How well do first-principles methods describe Ni23B6 (Fm-3m)?

Volume: calculated: DFT (PBEsol) 9.42 Å³/atom; DFT (r2SCAN) 9.52 Å³/atom | experiment: 10.74 Å³/atom (diffraction)
Lattice constant a: calculated: DFT (PBE) 10.44 Å | experiment: 10.761 Å (diffraction)